First-principles data

Compound & Symmetry & System & experiment & Method & Remark & Theoretical VBM–CBM gap [eV] \\
\hline
BaHgSe$_2$ & Pmc2$_1$ & - & band gap = 1.56 eV (optical diffuse reflectance spectroscopy) & DFT-PBE & - & 0.92 \\
skutterudite cobalt triphosphide & - & - & band gap = 0.43 eV (skutterudite, 298 K) & BLYP & - & 0.00 \\
europium(III) tungstate (Eu$_2$W$_3$O$_{12}$) & C2/c & - & - & HSE06+D3 & D3 may have made this false & 3.47 \\
stibnite antimony(III) sulfide & Pnma & - & band gap = 1.63 eV (300 K, direct) & PBE0 & - & 2.56 \\
CdI2-type tin(IV) selenide & - & - & band gap = 1.0 eV (CdI2 type (C6), indirect) & HSE06+D3 & - & 1.11 \\
CsHoZnTe3 & Cmcm & - & band gap = 2.12 eV (approximate value) & B3LYP & 4f levels left out & 2.59 \\
paramelaconite (Cu$_4$O$_3$) & - & - & Cu4O3 (paramelaconite, I41/amd): optical gap = 1.75 eV (298 K, approximate, sputtered film, direct allowed transition assumed, Tauc plot) & DFT (LDA) & - & 0.00 \\
beta-pyrochlore KOs$_2$O$_6$ & - & - & band gap = 0 eV (β-pyrochlore, a metal, no gap) & HSEsol & - & 0.00 \\
chalcopyrite cadmium silicon arsenide & I$\bar{4}$2d & on the r2SCAN structure & band gap = 1.55 eV & G0W0 from PBE & - & 1.24 \\
rocksalt sodium fluoride & Fm$\bar{3}$m & - & band gap = 11.5 eV & vdW-DF3-opt2 & - & 6.24 \\
chalcopyrite lithium gallium telluride & - & - & band gap = 2.41 eV (chalcopyrite, single crystal, 298 K) & HSE06+D3 & - & 2.42 \\
1T-ZrS2 & P-3m1 & on the r2SCAN+rVV10 structure & band gap = 1.82 eV & DFT-HSE06 & - & 1.67 \\
CaTa$_4$O$_{11}$ & P6$_3$22 & - & band gap = 4.5 eV (optical transmission) & r2SCAN+rVV10, corrected for spin-orbit coupling & - & 3.89 \\
Ba2YInTe5 & Cmc21 & - & band gap = 1.36 eV (powder, diffuse reflectance) & BLYP & - & 0.75 \\
Zn2Mo3O8 & P63mc & on the r2SCAN+U structure & band gap = 1.75 eV (polar hexagonal A2Mo3O8 (kamiokite type), single crystal, optical transmittance) & evGW0 & - & 3.09 \\
K$_2$Hg$_3$Sn$_2$S$_8$ & Aea2 & - & band gap = 2.39 eV (α, orthorhombic) & r2SCANh & - & 2.31 \\